Calculated properties

Heusler DyAg2In / r2SCAN / volume 21 Å³ per atom; vs expt.: volume = 20.62 Å³/atom (diffraction)